NdPd2Sn2 intermetallic (#139) by HSE06 (remark: doubtful: the cell isn't fully relaxed) -> net magnetic moment 0.8 μB per atom
MgMn2HfO6 (magnesium manganese hafnium oxide) (#146) by r2SCAN -> net magnetic moment 0.8 μB per atom
Co2NiAl intermetallic (#225), +0.8% uniaxial deformation along [111] by PBEsol -> net magnetic moment 0.6 μB per atom
GdCuSi (gadolinium copper silicide) (#194), -3% biaxial strain parallel to (10-10) by PBEsol -> net magnetic moment 2.4 μB per atom [measured: unstrained GdCuSi (AlB2 type, P6/mmm): saturation moment per atom = 2.3 μB]
CdCuMg2O4 (cadmium copper magnesium oxide) (#25) by HSE06 -> net magnetic moment 0.1 μB per atom
KNdSe2 (potassium neodymium selenide) (#166) by PBEsol (remark: not the ground state) -> net magnetic moment 0.8 μB per atom
Cr2NbVO8 (chromium niobium vanadium oxide) (#47) by HSE06 -> net magnetic moment 0.5 μB per atom
NaCrSe2 (P-3m1), at 4.5 GPa by HSE06 -> net magnetic moment 0.8 μB per atom [measured: NaCrSe2 (R-3m) at ambient pressure: saturation moment per atom = 0.75 μB (single crystal, in a saturating field, 2 K, SQUID magnetometry)]
LaCu2O4 (I41/a) by HSE06 -> net magnetic moment 0.1 μB per atom
Co2PtNi intermetallic (#123), -0.8% biaxial strain parallel to (001) by PBEsol+SOC -> net magnetic moment 1.1 μB per atom
Mn6FeInO2 (Fm-3m), -3.6% biaxial strain in the (001) plane by r2SCAN -> net magnetic moment 2.4 μB per atom
MnFeAu4Pd3 intermetallic (#1) by HSE06 -> net magnetic moment 0.9 μB per atom